First-principles data

- rhombohedral LaAlO3 (R-3c, rhombohedral), under 8 GPa pressure: PET-MAD-S 1.6 (machine-learned potential) direction-averaged lattice contribution to the thermal conductivity at room temperature 15.09 W/(m K), in-plane (⊥ c) lattice thermal conductivity at room temperature 14.67 W/(m K), c-axis lattice thermal conductivity at room temperature 15.91 W/(m K), average lattice thermal conductivity of the isotopically pure crystal at room temperature 15.11 W/(m K); vs experiment: LaAlO3 (R-3c) at ambient pressure: thermal conductivity = 9 W/(m K) (295 K), thermal conductivity = 11.5 W/(m K) (295 K, dc heated bar)
- wurtzite ZnO (P63mc), +1.5% biaxial strain in the (0001) plane: PET-OMat-S+D3(BJ) (machine-learned potential) direction-averaged lattice contribution to the thermal conductivity at room temperature 44.91 W/(m K), in-plane (⊥ c) lattice thermal conductivity at room temperature 42.68 W/(m K), c-axis lattice thermal conductivity at room temperature 49.38 W/(m K), average lattice thermal conductivity of the isotopically pure crystal at room temperature 49.30 W/(m K); vs experiment: unstrained ZnO (P63mc): thermal conductivity = 42 W/(m K) (in the basal plane, 295 K, time-domain thermoreflectance), thermal conductivity = 54 W/(m K) (single crystal, along c, 300 K); unstrained ZnO (hexagonal, P63mc): thermal conductivity = 54 W/(m K) (300 K, mean over crystal axes)
- AlB3N4 (P63mc): PET-OMat-S (machine-learned potential) direction-averaged lattice contribution to the thermal conductivity at room temperature 48.67 W/(m K), in-plane (⊥ c) lattice thermal conductivity at room temperature 40.58 W/(m K), c-axis lattice thermal conductivity at room temperature 64.84 W/(m K), average lattice thermal conductivity of the isotopically pure crystal at room temperature 49.98 W/(m K)
- MgGeAs2 (I-42d): PET-OMAD-S+D3(BJ) (machine-learned potential) direction-averaged lattice contribution to the thermal conductivity at room temperature 5.674 W/(m K), in-plane (⊥ c) lattice thermal conductivity at room temperature 5.760 W/(m K), c-axis lattice thermal conductivity at room temperature 5.503 W/(m K), average lattice thermal conductivity of the isotopically pure crystal at room temperature 5.738 W/(m K)
- MgBe2N2 (P-3m1), +0.5% uniaxial strain along [0001]: PET-MAD-S 1.6 (machine-learned potential) direction-averaged lattice contribution to the thermal conductivity at room temperature 35.52 W/(m K), in-plane (⊥ c) lattice thermal conductivity at room temperature 40.64 W/(m K), c-axis lattice thermal conductivity at room temperature 25.29 W/(m K), average lattice thermal conductivity of the isotopically pure crystal at room temperature 37.28 W/(m K)
- zinc-blende ZnS: PBEsol direction-averaged lattice contribution to the thermal conductivity at room temperature 42.62 W/(m K), average lattice thermal conductivity of the isotopically pure crystal at room temperature 49.48 W/(m K); vs experiment: thermal conductivity = 27 W/(m K) (m-ZnS grade)
- InAl2PAs2 (P3m1, trigonal), uniaxial strain ε = -1.5% along [1-100]: PET-OMat-S (machine-learned potential) direction-averaged lattice contribution to the thermal conductivity at room temperature 15.79 W/(m K), in-plane (⊥ c) lattice thermal conductivity at room temperature 18.91 W/(m K), c-axis lattice thermal conductivity at room temperature 9.533 W/(m K), average lattice thermal conductivity of the isotopically pure crystal at room temperature 15.80 W/(m K)
- ringwoodite (Mg2SiO4): PET-OMAD-S (machine-learned potential) direction-averaged lattice contribution to the thermal conductivity at room temperature 30.39 W/(m K), average lattice thermal conductivity of the isotopically pure crystal at room temperature 31.22 W/(m K); vs experiment: Mg2SiO4 (forsterite, Pnma): thermal conductivity = 3.3 W/(m K) (ceramic)
- KYO2 (R-3m): PET-OMat-S (machine-learned potential) direction-averaged lattice contribution to the thermal conductivity at room temperature 7.207 W/(m K), in-plane (⊥ c) lattice thermal conductivity at room temperature 8.979 W/(m K), c-axis lattice thermal conductivity at room temperature 3.665 W/(m K), average lattice thermal conductivity of the isotopically pure crystal at room temperature 7.254 W/(m K)
- zinc-blende CdSe (F-43m), +0.8% biaxial strain in the (001) plane: PET-MAD-S 1.6 (machine-learned potential) direction-averaged lattice contribution to the thermal conductivity at room temperature 9.854 W/(m K), in-plane (⊥ c) lattice thermal conductivity at room temperature 9.811 W/(m K), c-axis lattice thermal conductivity at room temperature 9.939 W/(m K), average lattice thermal conductivity of the isotopically pure crystal at room temperature 10.15 W/(m K); vs experiment: unstrained CdSe (P63mc): thermal conductivity = 9 W/(m K) (295 K); unstrained CdSe (hexagonal, point group 6mm, P63mc): thermal conductivity = 6.2 W/(m K) (single crystal, in the basal plane, 293 K), thermal conductivity = 6.9 W/(m K) (single crystal, along c, 293 K)
- rock-salt LiF: PET-MAD-S 1.6 (machine-learned potential) direction-averaged lattice contribution to the thermal conductivity at room temperature 14.23 W/(m K), average lattice thermal conductivity of the isotopically pure crystal at room temperature 14.32 W/(m K); vs experiment: thermal conductivity = 11.7 W/(m K) (single crystal)
- zinc-blende InP (F-43m): PET-MAD-S 1.6 (machine-learned potential) direction-averaged lattice contribution to the thermal conductivity at room temperature 71.75 W/(m K), average lattice thermal conductivity of the isotopically pure crystal at room temperature 72.44 W/(m K); vs experiment: thermal conductivity = 68 W/(m K) (zincblende, 298 K)
- ordered Mg0.5Zn0.5S (P-4m2, tetragonal): PBEsol direction-averaged lattice contribution to the thermal conductivity at room temperature 16.68 W/(m K), in-plane (⊥ c) lattice thermal conductivity at room temperature 17.92 W/(m K), c-axis lattice thermal conductivity at room temperature 14.20 W/(m K), average lattice thermal conductivity of the isotopically pure crystal at room temperature 17.40 W/(m K)
- cubic SrF2, under 20 GPa pressure: PET-OMAD-S (machine-learned potential) direction-averaged lattice contribution to the thermal conductivity at room temperature 35.62 W/(m K), average lattice thermal conductivity of the isotopically pure crystal at room temperature 35.87 W/(m K); vs experiment: SrF2 (Fm-3m): thermal conductivity = 8 W/(m K) (undoped)
- YAl2N3 (P-3m1, trigonal): PET-MAD-S 1.6 (machine-learned potential) direction-averaged lattice contribution to the thermal conductivity at room temperature 8.118 W/(m K), in-plane (⊥ c) lattice thermal conductivity at room temperature 7.883 W/(m K), c-axis lattice thermal conductivity at room temperature 8.586 W/(m K), average lattice thermal conductivity of the isotopically pure crystal at room temperature 8.118 W/(m K)
- BaMg2Sb2 (P-3m1, trigonal): PET-MAD-S 1.6 (machine-learned potential) direction-averaged lattice contribution to the thermal conductivity at room temperature 5.782 W/(m K), in-plane (⊥ c) lattice thermal conductivity at room temperature 5.795 W/(m K), c-axis lattice thermal conductivity at room temperature 5.756 W/(m K), average lattice thermal conductivity of the isotopically pure crystal at room temperature 5.872 W/(m K)